Crystal & Symmetry & Case & measured & Functional & Remark & Result \\
\hline
LiPbTiH6 & I-4m2 & - & - & rSCAN & - & largest on-site spin moment 0.491 Bohr magnetons \\
MgGe3O4 & P4mm, No. 99 & - & - & rev-vdW-DF2 & - & orientationally averaged effective hole mass (harmonic average) 1.281 m₀ \\
MgSnN2 & R3m, No. 160 & - & - & PBEsol & - & volume per atom 14.1 A^3/atom \\
fluorite-type CoSi2 & Fm-3m, No. 225 & under uniaxial strain of +1% in the [111] direction, other dimensions fixed & - & PBE & without LO-TO splitting & highest-frequency Γ mode without LO–TO splitting 325 1/cm \\
Zr3TiN2 & Imma & Ima2 order & - & revTPSS & doubtful: it includes the strain energy of another functional's geometry & configurational energy (Amm2 ordering taken as zero) 5.925 meV atom⁻¹ \\
Sn2ZrPtS4Se4 & - & sheet & - & r2SCAN & - & computed minimum direct band gap 0.908 eV \\
cubic SrF2 & - & - & volume = 15.54 Å³/atom (diffraction) & LDA & - & volume per atom 15.1 A^3/atom \\
Cs6CdZnBr10 & I-42m & +2% biaxial strain in the (001) plane & - & PBE & - & out-of-plane strain ε_⊥ for the (001) orientation -2.003 % \\
NbSn2 & Fddd, No. 70 & under uniaxial strain of +0.5% in the [010] direction & - & r2SCAN & - & DOS within ~0.4 eV of E_F 0.471 states/eV per atom \\
Al2TaNbS8 & C2, No. 5 & ε_biax = -1.5% in the (001) plane & - & RPBE & doubtful & orientationally averaged effective hole mass (harmonic average) 1.056 m₀ \\
InSn & Pm-3m, No. 221 & - & InSn (phase not stated): band gap = 0 eV (a metal, no gap) & PBE & - & computed band gap 0.00 eV \\
ordered Ta0.5Nb0.5P & Pmm2, No. 25 & under uniaxial strain of -0.5% in the [100] direction & - & PBEsol & - & volume per atom 15.5 A^3/atom \\
LaTiO3 & P3m1, No. 156 & - & - & PBEsol & - & ΔH_f -2.98 eV atom⁻¹ \\
KBaI3 & R-3 & - & - & PET-OMat-S+D3(BJ) (machine-learned potential) & - & incompressibility 11 GPa \\
FeCo2NiB4 & Amm2, No. 38 & - & - & r2SCAN & - & volume per atom 7.8 A^3/atom \\
Pb2HfZrO6 & P4/mmm, No. 123 & - & - & LDA & doubtful: it includes the strain energy of another functional's geometry & ΔH_f -2.83 eV atom⁻¹ \\
LaLi2 & P6/mmm, No. 191 & - & - & PBE & - & wavenumber of the lowest-lying optical phonon at the Brillouin zone centre (negative if imaginary) 142.7 1/cm \\
InVCGe & R3m, No. 160 & - & - & PBEsol & - & CBM effective mass 0.85 m₀ \\
CaZn2O3 & P3m1, No. 156 & - & - & HSE06@PBE & - & computed band gap 2.75 eV \\
HfWO5 & I4mm, No. 107 & under 9 GPa pressure & - & PBE & - & lattice parameter a 5.302 Å; lattice constant c 9.069 Å; mass density 5.762 g/cc; nearest-neighbor distance averaged over all atoms 1.846 Å; minimum distance from Hf to its nearest neighbors 1.930 Å; maximum distance from Hf to its first-shell neighbors 1.985 Å \\
Zn7S4Se3 & R3m, No. 160 & - & - & PET-OMAD-S+D3(BJ) (machine-learned potential) & - & elastic stiffness c44 26.36 GPa; polycrystalline Poisson's ratio ν (Hill average) 0.318; polycrystalline longitudinal elastic wave velocity v_l 4.874 km s⁻¹; polycrystalline shear wave velocity 2.516 km s⁻¹; elastic-constant Debye temperature T_D 309.4 K \\
TiO2(B) & C2/m, No. 12 & - & TiO2 (anatase, I41/amd): electron mass = 1 m_e (approximate) & SCAN & - & CBM effective mass 2.10 m₀ \\
AlGa2N3 & Cc, No. 9 & under uniaxial strain of -1.5% in the [100] direction, other dimensions fixed & - & PBE & - & CBM effective mass 0.23 m₀ \\
L11 CoPt & - & - & CoPt (P4/mmm): ordered moment = 1.7 μB (for Co, on a powder) & LAK & - & DOS within ~0.2 eV of E_F 0.705 states/eV per atom; ⟨v_F⟩ 4.696 10⁵ m/s; DOS spin polarization near E_F -59.35 %; largest on-site spin moment 2.109 Bohr magnetons \\
Mg2CdZn3O6 & P3m1, No. 156 & ε_biax = +1% in the (0001) plane & - & MACE-MPA-0 (machine-learned potential) & - & volume per atom 13.1 A^3/atom \\
SnSi7C8 & P3m1 & - & - & PBE & - & wavenumber of the lowest-lying optical phonon at the Brillouin zone centre (negative if imaginary) 78.12 1/cm \\
Sn2Ge2P2IBr & - & nanosheet, +0.75% in-plane biaxial strain & - & r2SCAN & doubtful: the k-points may have missed a band edge, or a crossing of bands & EA 4.24 eV \\
ordered HfS1.75Se0.25 & P3m1, No. 156 & ε_biax = -0.75% in the (0001) plane & - & PBE+D3(BJ) & - & CBM effective mass 0.48 m₀ \\
LN-type ZnSnO3 & - & - & - & PBE+D3 & doubtful: it includes the strain energy of another functional's geometry & ΔH_f -1.63 eV atom⁻¹ \\
Si2CGe & P-4m2 & -1% biaxial strain in the (001) plane & - & PBE & without LO-TO splitting & highest-frequency Γ mode without LO–TO splitting 621 1/cm \\
MoP & P63/mmc & - & MoP (P-6m2): volume = 14.35 Å³/atom (diffraction) & MACE-MPA-0 (machine-learned potential) & - & volume per atom 14.2 A^3/atom \\
Al2B3N4P & Imm2, No. 44 & - & - & PW91 & - & CBM effective mass 0.52 m₀ \\